Calculated properties

Task: estimate the DFT (PBE) result for ordered Sc0.25In0.25Al0.5N in P3m1, trigonal (-2.25% biaxial strain parallel to (11-20)).
Answer: lattice parameter a 3.294 Å, cell parameter along the c axis 10.52 Å, density ρ 4.438 g/cc, average nearest-neighbour interatomic distance 1.939 Å, shortest In nearest-neighbour distance 2.086 Å and largest In–ligand distance in the first coordination shell 2.199 Å

Q: What does WC give for NbP in I41md, tetragonal (uniaxial [110] strain of -1%)?
A: The strain energy Es is 1.834 meV per atom and the uniaxial normal stress (compression negative) is -3.729 GPa.

Task: estimate the GW (G₀W₀@PBE) result for rhombohedral BaTiO3 in R3m, rhombohedral.
Answer: calculated E_gap 4.26 eV
Measurements on BaTiO3 (perovskite, P4mm) find a band gap of 3.22 eV.

Q: What does DFT (PBE) give for WTiO4 in Cmmm (+2% biaxial strain in the (010) plane) (remark: doubtful)?
A: The strain energy Es is 15.60 meV per atom.

Q: What does DFT (PBEsol) give for TaVO5 in Cmcm, orthorhombic (under 6 GPa pressure)?
A: The mean atomic volume is 14.6 Å³ per atom.
Experiment gives TaVO5 (Pnma) at ambient pressure a volume of 16.19 Å³/atom (diffraction).

Q: What does DFT-LDA give for ordered GaP0.75As0.25 in Amm2, orthorhombic?
A: The mean atomic volume is 20.4 Å³ per atom.

Q: What does PET-MAD-S 1.6 (machine-learned potential) give for HfWSbP in Imm2, orthorhombic (+2.4% biaxial strain parallel to (001), zero out-of-plane strain)?
A: The strain energy Es is 23.97 meV per atom and the mean in-plane stress σ∥ (positive = tensile) is 8.043 GPa.

Q: What does DFT (PBEsol) give for CrS in P63/mmc, hexagonal (remark: not the ground state)?
A: The calculated E_gap is 0.00 eV.

Task: estimate the DFT (PBE) result for InB3N4 in P-43m.
Answer: electron band mass 0.89 mₑ

Q: What does DFT (PBE) give for PdGe in Pmma, orthorhombic?
A: The density ρ is 8.159 g/cc, the average nearest-neighbour interatomic distance is 2.555 Å, the lattice parameter a is 2.924 Å, the unit-cell parameter b is 3.609 Å, the cell parameter along the c axis is 6.906 Å and the mean distance d_avg of the 6 nearest atoms from the Pd site is 2.646 Å.

Q: What does PET-MAD-S 1.6+D3(BJ) (machine-learned potential) give for Cs4BiTaCl12 in R-3m, rhombohedral (+1% biaxial strain parallel to (0001), zero out-of-plane strain)?
A: The strain energy Es is 0.506 meV per atom and the mean in-plane stress σ∥ (positive = tensile) is 0.247 GPa.

Q: What does DFT (PBE) give for AlGaP2 in P-4m2 (P-4m2 order with 22% unlike pairs)?
A: The enthalpy of formation is -0.52 eV/atom.

Task: estimate the DFT (PBEsol) result for MoNi2Sn in Fm-3m, cubic (+1% biaxial strain parallel to (001)).
Answer: mean atomic volume 13.8 Å³ per atom

Task: estimate the DFT (PBEsol) result for ordered Ge0.5Si0.5O2 in Cmmm, orthorhombic (+1.6% biaxial strain parallel to (001)).
Answer: static dielectric constant κ 13.7

Task: estimate the PET-MAD-S 1.6 (machine-learned potential) result for Ca3PI3 in Pm-3m, cubic.
Answer: mean atomic volume 33.6 Å³ per atom
As measured, Ca3PI3 (I4132) has a volume of 33.35 Å³/atom (diffraction).

Task: estimate the DFT (PBEsol) result for Rb2N2O3Se2S in Pm, monoclinic (+0.8% biaxial strain parallel to (001)).
Answer: calculated minimum direct band gap 1.184 eV